First-principles data

Compound, Space group, Case, Functional, Remark, Result, measured
BaSbAsO6, P312, -, LDA, -, calculated smallest direct gap 3.465 eV, -
GeSi4C5, Imm2, on the lattice of SnSi4C5, HSE06, -, calculated smallest direct gap 2.267 eV, -
Ga₂InAs₃, "P3m1, no. 156", -, HSE06, -, calculated smallest direct gap 0.689 eV, -
Sr₂LaTaO₆, "C2/m, no. 12", constrained to the Ba₂LaTaO₆ lattice, AM05, -, calculated smallest direct gap 3.708 eV, -
Ti₂Sn₃S₇Se₃, "P3m1, no. 156", -, HSE06+D3(BJ), -, calculated smallest direct gap 0.916 eV; hole mass (harmonic mean over directions) 0.236 m_e, -
Cu₂SiSe₃, "Imm2, no. 44", constrained to the Cu₂SiS₃ lattice, r²SCAN, doubtful: the gap is so narrow that the bands may be crossed or inverted, calculated smallest direct gap 0.195 eV, -
BaZnOS, P63mc, -, PBEsol+U+D4, -, calculated smallest direct gap 2.523 eV, -
GaAl4AsSb4, R3m, +3% biaxial strain in the (0001) plane, AM05, doubtful: the gap is so narrow that the bands may be crossed or inverted, calculated smallest direct gap 0.141 eV, -
Te, "P3₁21, no. 152", -1% [0001] uniaxial strain, GW (G₀W₀@r2SCAN), -, calculated smallest direct gap 1.222 eV, "unstrained Te (P3221): band gap 0.33 eV (single crystal, 10 K, absorption edge fitted with exciton theory)"
Sn₅Se₇, "C2/m, no. 12", -, HISS, doubtful, calculated smallest direct gap 0.459 eV, -
Sr2GeN2F2, P-3m1, -, DD-r2SCANH, -, calculated smallest direct gap 4.369 eV, -
In₄Al₃As₂P₅, "R3m, no. 160", -, HSE06, -, calculated smallest direct gap 1.456 eV; hole mass (harmonic mean over directions) 0.263 m_e, -